Calculated properties

monoclinic Ca$_3$NbO$_5$ (space group P2$_1$/c, #14) by HSE06 → largest atomic moment 0.39 μB, magnetisation 0.00 T, lead of parallel spins over the best other order -8 meV per magnetic atom
rhombohedral Rb$_3$PbO (space group R$\bar{3}$m, #166) by HSE06 with spin-orbit coupling → excess of the least direct gap over the band gap by HSE06 with spin-orbit coupling 0.05 eV, narrowing of HSE06's band gap by spin-orbit coupling -0.46 eV, band gap by HSE06 without spin-orbit coupling 0.00 eV
tetragonal dimanganese phosphide (space group P4/nmm, #129) by r²SCAN → volume 12.7 Å³ per atom [measured: Mn2P (P-62m): volume 12.26 Å³/atom (diffraction)]
tetragonal ZrWO$_5$ (space group P4/nmm, #129) by r2SCAN+rVV10 → density 6.00 g/cm³, energy above competing phases 165 meV/atom, cohesive energy 6.89 eV/atom
rhombohedral CaBe$_4$SiP$_2$ (space group R$\bar{3}$m, #166) by r²SCAN → net moment 0.00 μB per atom
cubic V$_3$In (space group Pm$\bar{3}$n, #223), double counting: fixed, bands: pbesol, kelvin: 600 by PBEsol+DMFT at 600 K with a fixed double counting, paramagnetic → paramagnet's gap by DMFT 0.0 eV, mass enhancement by DMFT 1.51, electronic heat capacity coefficient γ by DMFT, per formula unit 32.3 mJ/(mol K²), paramagnet's largest lasting local moment along one axis by DMFT 0.56 μB, largest instantaneous local moment along one axis by DMFT 1.99 μB [measured: V3In (A15, Pm-3n): band gap 0 eV (a metal, no gap)]
rhombohedral calcium nitride (space group R$\bar{3}$m, #166) by r²SCAN → density 2.24 g/cm³, cohesive energy 3.78 eV/atom, states at Fermi level 0.532 per eV per atom [measured: Ca3N2 (γ, orthorhombic): density 2.73 g/cm³ (theoretical density)]
CrRuO5 (space group P-1, triclinic) by r2SCAN+rVV10 → volume 13.1 Å³ per atom